crystal, space group, case, functional, remark, result, observed
NbTaSi₂, "Pmm2, #25", -1% uniaxial strain along [001], GGA-PBE, -, volume per atom 16.0 A^3/atom, -
Au, "Fm-3m, #225", -, r2SCAN+rVV10, -, volume per atom 17.4 A^3/atom, volume 16.96 Å³/atom (diffraction)
MgHgBi, "F-43m, #216", -, GGA-PBE, doubtful, lowest optical phonon frequency at Γ (imaginary shown as negative) 73.54 cm^-1, -
WMoSe₂Te₂, "P-6m2, #187", -2.25% biaxial strain in the (0001) plane, r2SCAN+D3(BJ), -, volume per atom 22.0 A^3/atom, -